Q: What does DFT (LDA) give for PdSeS (P21/c) (remark: doubtful: it includes the strain energy of another functional's geometry)?
A: The ΔE_f is -0.3 eV atom⁻¹.

Q: What does DFT (PBE) give for GaAl4PAs4 (R3m) (+2% equibiaxial strain in (0001))?
A: The calculated direct gap E_g,dir is 0.997 eV.

Task: estimate the GW (G0W0 from PBE) result for Pb2ZrSnSe6 (Cm).
Answer: calculated direct gap E_g,dir 1.583 eV

Task: estimate the DFT (r2SCAN) result for CuAgGa2Se4 (I-4).
Answer: average volume per atom 23 Å^3/atom

Q: What does DFT (r2SCAN) give for In2PSb (R3m) (-2% equibiaxial strain in (0001))?
A: The electronic density of states near the Fermi level (within about 0.2 eV) is 0.031 states/eV per atom.

Q: What does DFT (PBEsol) give for aluminum diboride (P6/mmm) (-4.5% equibiaxial strain in (0001))?
A: The lattice strain perpendicular to the (0001) planes is 0.931 %.

Q: What does PBE+U give for GdBO3 (C2/c)?
A: The average volume per atom is 12 Å^3/atom.
In experiments on it, the volume is 11.34 Å³/atom (293 K, diffraction).

Task: estimate the PBE+D3 result for CdHgI4 (P-4m2) (-0.75% equibiaxial strain in (001)).
Answer: average volume per atom 42 Å^3/atom

Q: What does optB88-vdW give for alpha-tin monoxide (+1.5% equibiaxial strain in (001))?
A: The strain energy is 3.803 meV/atom and the mean in-plane stress (negative in compression) is 2.024 GPa.

Task: estimate the DFT (PBEsol) result for zincblende hafnium carbide (F-43m).
Answer: Hill-averaged shear modulus G_H 22.40 GPa, isotropic Young's modulus in the Voigt–Reuss–Hill (VRH) scheme 64.25 GPa, elastic tensor component C11 169.6 GPa, elastic tensor component C12 160.3 GPa and elastic tensor component C44 54.49 GPa
Experimentally, HfC (Fm-3m) has a Young's modulus of 460 GPa. Experimentally, HfC (rock salt, Fm-3m) has a shear modulus of 179 GPa.

Q: What does MACE-MPA-0+D3(BJ) (machine-learned potential) give for Al8P3As5 (P2)?
A: The Hill-averaged shear modulus G_H is 37.99 GPa, the isotropic Young's modulus in the Voigt–Reuss–Hill (VRH) scheme is 100.4 GPa, the VRH Poisson's ratio is 0.322, the empirically estimated Vickers hardness is 5.736 GPa, the aggregate compressional wave velocity V_P is 6.653 km s⁻¹ and the transverse sound velocity v_t of the polycrystalline aggregate is 3.410 km s⁻¹.

Task: estimate the DFT (PBE) result for hexagonal perovskite cesium magnesium chloride (-0.5% equibiaxial strain in (0001)).
Answer: lattice strain perpendicular to the (0001) planes 0.084 %

Q: What does HSE06@PBE give for Na2TaNbO6 (Fm-3m) (2.5 GPa)?
A: The calculated direct gap E_g,dir is 3.875 eV.

Q: What does PET-MAD-S 1.6+D3(BJ) (machine-learned potential) give for YInN2 (Cm) (+3.6% equibiaxial strain in (010))?
A: The strain energy is 36.02 meV/atom and the mean in-plane stress (negative in compression) is 11.24 GPa.

Task: estimate the GFN1-xTB (tight binding) result for PbSi2N4 (I-42d).
Answer: bulk modulus B_0 135 GPa

Task: estimate the DFT (PBEsol) result for a freestanding sheet of ZrSSe (remark: doubtful).
Answer: electron affinity 5.2 eV

Task: estimate the optB86b-vdW result for NiCu2 (Fm-3m).
Answer: average volume per atom 13 Å^3/atom

Task: estimate the HSE06@PBE result for delafossite silver aluminate (R-3m).
Answer: calculated band gap 2.8 eV
When AgAlO2 (R-3m) is measured, the band gap is 3.2 eV (3-layer polytype, powder, diffuse reflectance).

Task: estimate the MACE-MPA-0 (machine-learned potential) result for Cu2TeSe (P-6m2) (-3% biaxial strain in the (0001) plane, other dimensions held) (remark: doubtful: it relaxed to a cell whose proportions differ from the given one's by over 8%; without LO-TO splitting).
Answer: top zone-centre optical mode 155 cm⁻¹

Task: estimate the DFT (PBEsol) result for Mg7S5Se2 (I-4m2).
Answer: calculated band gap 2.8 eV

Q: What does SCAN give for AlMn (Pm-3m) (remark: not the ground state)?
A: The largest atomic spin magnetic moment is 2.732 μB.
As measured, AlMn (τ, P4/mmm) has an ordered moment of 1.94 μB (for Mn).

Q: What does PET-OMat-S+D3(BJ) (machine-learned potential) give for stannite-type Cu2CdSnTe4?
A: The lowest optical-branch frequency at the BZ center (negative for an imaginary mode) is 32.61 cm⁻¹.

Q: What does PET-OMat-S (machine-learned potential) give for PbSi5 (P3m1)?
A: The lowest optical-branch frequency at the BZ center (negative for an imaginary mode) is 47.76 cm⁻¹.

Task: estimate the DFT (PBE) result for ZrTaGe2 (R-3m).
Answer: basal-plane ρλ 15.32 10⁻¹⁶ Ω m² and c-axis resistivity–mean free path product 14.64 10⁻¹⁶ Ω m²